Simulation summary

1. In1 N1, -0.75% strain applied along the [1-100] axis: PET-OMat-S (machine-learned potential) (remark: without LO-TO splitting) top zone-centre optical mode 540 cm⁻¹ [experiment: In1 N1 (F-43m): highest zone-centre phonon 457 cm⁻¹ (film, Raman scattering)]
2. Hf1 O6 Pb2 Sn1 in Pmm2: PBEsol CBM effective mass 0.33 m_0
3. Ba2 Se6 Ti1 Zr1 in P-3m1, pressurized to 1.5 GPa: RPBE density of electronic states g(E) within roughly 0.2 eV on either side of the Fermi level 0.301 states/eV per atom
4. Al3 As1 N1 P1 in P3m1: r2SCAN formation energy from the elements -0.64 eV/atom
5. Ba2 Hg1 O4 Zn1 in P4/mmm, under biaxial strain of -2% in the (001) plane: MACE-MPA-0 (machine-learned potential) volume per atom 18.9 Å^3/atom
6. Al1 Nb1 O8 Si2 in I-4m2: MACE-MPA-0+D3(BJ) (machine-learned potential) (remark: without LO-TO splitting) top zone-centre optical mode 1033 cm⁻¹
7. Bi4 Sn1 Te7 in P-3m1: HSE06@PBE (remark: doubtful: the step to a band edge, which was taken from another method's bands, may not hold here) computed energy gap 0.55 eV
8. 211 MAX phase V2AlC: r2SCAN volume per atom 11.9 Å^3/atom
9. Ni1 P1 Zr2 in P21/m: PBE a 5.263 Å, lattice parameter b 3.647 Å, lattice parameter c 7.477 Å, crystal density 6.718 g/cc, mean NN distance 2.504 Å, conventional unit cell angle β 110.4 degrees [experiment: a = 5.264, b = 3.676, c = 7.293 Å (experimental cell quoted from ICSD 84826, on the paper's own axes)]
10. Ge1 Si1 in I-4m2: PBEsol+SOC density of electronic states g(E) within roughly 0.2 eV on either side of the Fermi level 0.359 states/eV per atom
11. Fe2 In9 Nd1 in P6/mmm: PBE formation energy from the elements 0.03 eV/atom
12. Pt2TiCu9 in P4/mmm: optB86b-vdW (remark: doubtful: it includes the strain energy of another functional's geometry) formation energy from the elements -0.08 eV/atom
13. Al1 As1 In1 Sb1 in P3m1: MACE-MPA-0 (machine-learned potential) lowest zone-center optical phonon frequency (negative if imaginary) 44.87 cm⁻¹
14. Al1 Mn2 Sb1 in P21, +2% strain applied along the [001] axis: MACE-MPA-0 (machine-learned potential) strain energy per atom 2.313 meV/atom, stress along the uniaxial loading direction (positive for tension) 2.389 GPa
15. Sr2SnTiO6 in P4/mmm: SevenNet-0 (machine-learned potential) volume per atom 13.1 Å^3/atom
16. Al5 N6 Sc1 in R3: PBE CBM effective mass 0.31 m_0
17. Co1 Ni1 Si2 in P21: PBE volume per atom 11.1 Å^3/atom
18. TlI, sheet: r2SCAN valence band maximum below the vacuum level 5.48 eV
19. Ti in Im-3m: PBE (remark: doubtful: the cell is unstable against strain in DFT) elastic tensor component C11 94.08 GPa, elastic tensor component C12 115.2 GPa, elastic tensor component C44 38.25 GPa
20. Mo4 S3 Te5 in Cm: rev-vdW-DF2 formation energy from the elements -0.47 eV/atom
21. Ga1 Sb1: PBE+D3(BJ) volume per atom 28.8 Å^3/atom
22. Co in Fm-3m: r2SCAN density of electronic states g(E) within roughly 0.2 eV on either side of the Fermi level 0.701 states/eV per atom, average Fermi velocity 5.219 10⁵ m/s, near-EF spin polarization -64.98 %, largest atomic spin magnetic moment 1.917 Bohr magnetons [experiment: Co (cubic close-packed (fcc), nanocrystalline, Fm-3m): ordered moment 1.8 μB (film, 21.6 nm, for Co, 300 K, SQUID magnetometry)]
23. K2MnF4 in I4/mmm: PBE+U magnetization M 0.00 Bohr magnetons per atom
24. O9 Sr3 Ti1 Zr2 in Cmmm, +2.25% [010]/[100] shear strain: MACE-MPA-0 (machine-learned potential) strain energy per atom 1.755 meV/atom, stress in shear 1.922 GPa